First-principles data

We ran DFT-PBEsol on antiperovskite La3InN [Pm-3m] (ε_biax = -2% in the (001) plane) and found that its lowest optical phonon at the zone centre (negative if imaginary) is 75.99 cm⁻¹.
We ran PET-OMat-S (machine-learned potential) on Sr2MoMnO6 [P4/mmm] and found that its lowest optical phonon at the zone centre (negative if imaginary) is 75.55 cm⁻¹.
Experimentally, Pd2Si (P-62m) at ambient pressure has a volume of 13.94 Å³/atom (diffraction). When Pd2Si (palladium silicide) [Pnnm] (at 5 GPa) is calculated with PET-MAD-S 1.6 (machine-learned potential), the volume is 14.3 Å³/atom.
We ran DFT-PBE on BaSrBi6 [P4/mmm] (-3% uniaxial strain along [100], other dimensions held) and found that its uniaxial stress, positive in tension is -1.579 GPa.
We ran DFT-PBEsol on PtNiSi2 [Pmc2_1] (at 5 GPa) and found that its lattice constant a is 3.419 Å, its lattice constant b is 5.731 Å, its lattice constant c is 5.306 Å, its density is 9.901 g/cm³, its mean distance to the nearest neighbour is 2.300 Å and its shortest distance from Si to its first shell of neighbours is 2.274 Å.
We ran DFT (LDA) on WMoSe2Te2 [P2_1/m] and found that its density of states within about 0.4 eV of the Fermi level is 0.334 states/eV per atom.
We ran DFT (LDA) on Cs2PbMgBr6 [Pmm2] and found that its mean electron effective mass is 0.23 m_e.
When VW3S8 [Pmm2] (at 8 GPa) is calculated with GFN1-xTB (tight binding), the volume is 14.9 Å³/atom.